DFT results

Experiment gives SiO2 (P3121) a volume of 12.54 Å³/atom (diffraction). When α-quartz SiO2 [P3121] is calculated with SevenNet-l3i5 (machine-learned potential), the V/N is 13.4 A^3/atom. We ran PBEsol on Ni2LaSi2 [I4/mmm] and found that its V/N is 15.9 A^3/atom. When Cu4SrBaO4 [I-4m2] is calculated with PBE, the V/N is 16.1 A^3/atom. Experiment gives YCI (C2/m) a volume of 24.03 Å³/atom (diffraction). We ran PBE+D3(BJ) on YCI [C2/m] and found that its V/N is 23.8 A^3/atom. We ran PBEsol on GaAlAg2O4 [P2/m] and found that its V/N is 11.4 A^3/atom. When CoFeBeSi [F-43m] is calculated with SevenNet-0 (machine-learned potential), the V/N is 9.7 A^3/atom. Experimentally, Si (Fd-3m) has a volume of 20.02 Å³/atom (298 K, diffraction). When c-Si is calculated with rSCAN, the V/N is 20.1 A^3/atom. When Sn2GeSe6 [P-31m] is calculated with r2SCAN+D3(BJ), the V/N is 25.2 A^3/atom. When SnCd2O4 (Pbam) is measured, the volume is 12.51 Å³/atom (diffraction). We ran PBEsol on Sr2PbO4-type SnCd2O4 and found that its V/N is 12.6 A^3/atom. We ran MACE-MPA-0 (machine-learned potential) on Cd3In [R-3m] (remark: doubtful: it relaxed to a cell whose proportions differ from the given one's by over 8%) and found that its V/N is 24.0 A^3/atom. We ran r2SCAN on GeTiO4 [P-421m] and found that its V/N is 9.9 A^3/atom. As measured, InN (P63mc) has a volume of 15.39 Å³/atom (diffraction). When wurtzite InN [P63mc] is calculated with PBE, the V/N is 16.1 A^3/atom. We ran PBEsol on In2Al8P5Sb5 [Cm] and found that its V/N is 25.9 A^3/atom. When In3As2Sb [F222] is calculated with PBEsol, the V/N is 30.3 A^3/atom. In the lab, Li2SiO3 (Cmc21) shows a volume of 9.84 Å³/atom (diffraction). We ran r2SCAN on Li2SiO3 [Cmc21] and found that its V/N is 9.7 A^3/atom. We ran PBE on PtPdSi [P-62m] and found that its V/N is 14.7 A^3/atom. Experimentally, Al3Zr (I4/mmm) has a volume of 17.34 Å³/atom (diffraction). We ran PET-OMAD-S (machine-learned potential) on D023 Al3Zr and found that its V/N is 17.0 A^3/atom. When Al2Ga3InAs2N4 [Cm] is calculated with SevenNet-0 (machine-learned potential), the V/N is 15.3 A^3/atom. We ran PBEsol on NiTeSe [P3m1] and found that its V/N is 19.4 A^3/atom. We ran SevenNet-l3i5 (machine-learned potential) on GeSiO4 [C2221] and found that its V/N is 15.4 A^3/atom. In experiments on SiC (24-layer polytype, R3m), the volume is 10.37 Å³/atom (diffraction). We ran PET-OMat-S (machine-learned potential) on SiC [Imm2] and found that its V/N is 11.4 A^3/atom. We ran MACE-MPA-0 (machine-learned potential) on PtPdSe4 [P21/c] and found that its V/N is 20.1 A^3/atom. When ZnCd2S3 [C2] is calculated with Stillinger-Weber (force field), the V/N is 23.1 A^3/atom. When Pb2TeS [P4/mmm] is calculated with r2SCAN, the V/N is 31.1 A^3/atom.